Simulation summary

According to SevenNet-l3i5 (machine-learned potential), PtCdPb in P4/nmm, No. 129 has an atomic volume of 24.8 A^3/atom.

At the DFT-PBEsol level, Ti5Si3C in P63/mcm (+0.5% biaxial strain in the (0001) plane) shows an atomic volume of 13.6 A^3/atom.

According to DFT-PBEsol, ordered Ge0.5Si0.5O2 in Cmmm, No. 65 ([100] axis strained uniaxially by +0.75%) has an atomic volume of 8.7 A^3/atom.

In experiments on unstrained CdTe (F-43m), the volume is 34.01 Å³/atom (diffraction). At the DFT-r2SCAN level, rock-salt CdTe (ε_biax = -3% in the (001) plane) shows an atomic volume of 27.2 A^3/atom.

At the DFT-r2SCAN level, Ti2NbCN2 in Amm2, No. 38 (ε_biax = -1% in the (100) plane) shows an atomic volume of 10.0 A^3/atom.

According to DFT-PBEsol, SrMnSb2 in I-4m2 (at 8 GPa) has an atomic volume of 22.9 A^3/atom.

According to DFT-PBE, ScAu2 in I4/mmm, No. 139 has an atomic volume of 18.8 A^3/atom.

At the DFT-PBEsol level, Sc3YIn2B3N9 in P31m shows an atomic volume of 11.1 A^3/atom.

According to PET-OMAD-S+D3(BJ) (machine-learned potential), InB5N6 in P-62m has an atomic volume of 10.2 A^3/atom.

At the EAM (force field) level, FePt2Cu in Pmmm, No. 47 ([010] axis strained uniaxially by -1%) shows an atomic volume of 12.8 A^3/atom.

When AgNbO3 (Pbcm) is measured, the volume is 12.15 Å³/atom (292 K, diffraction). According to DFT-r2SCAN, AgNbO3 in Fd-3m, No. 227 has an atomic volume of 14.1 A^3/atom.

Measurements on YZn (Pm-3m) find a volume of 22.90 Å³/atom (diffraction). At the DFT-PBEsol level, B2 YZn in Pm-3m, No. 221 shows an atomic volume of 21.8 A^3/atom.